Computed values

Crystal  Space group  System  Theory  Ionisation energy [eV]  measured
Zn2SeS  P3m1  (11-20) surface, 3.9 Å film  PBEsol  6.14  -
zinc blende SiGe  -  (1 1 0) facet, H-terminated 7.8 Å slab  PBE0@PBE  5.26  -
cubic boron monoarsenide  -  (1 1 0) facet, film thickness 13.5 Å  PBEsol  5.11  -
hafnium zirconate  Pc, #7  (0 1 0) facet, film thickness 5.3 Å  PBE  7.18  -
MgCdSe2  R3m, #160  (11-20) facet, film thickness 4.3 Å  PBEsol  6.13  -
tetragonal germanium(IV) oxide  -  (0 0 1) facet, film thickness 8.7 Å  HSE06@PBE  8.46  -
Ga5P2As3  R3m, #160  (11-20) facet, film thickness 5.9 Å  r2SCAN  5.41  -
Sc2Ge2S5  P-3m1, #164  freestanding sheet, number of layers: 2  r2SCAN+rVV10  6.11  -
orthorhombic germanium(II) selenide  -  freestanding sheet, 1L  optB86b-vdW  4.61  GeSe (orthorhombic (GeS-type, Pnma)): ionisation energy 5.47 eV (photoemission)
Y3In2N5  R-3m, #166  (11-20) facet, film thickness 3.4 Å  PBE  3.63  -
Pb2SnS3  P21/m, #11  (0 1 0) facet, film thickness 4.2 Å  PBE  4.78  -
Cd4HgTe5  I-4, #82  (1 0 0) facet, film thickness 10.3 Å  PBE0@PBE  5.96  -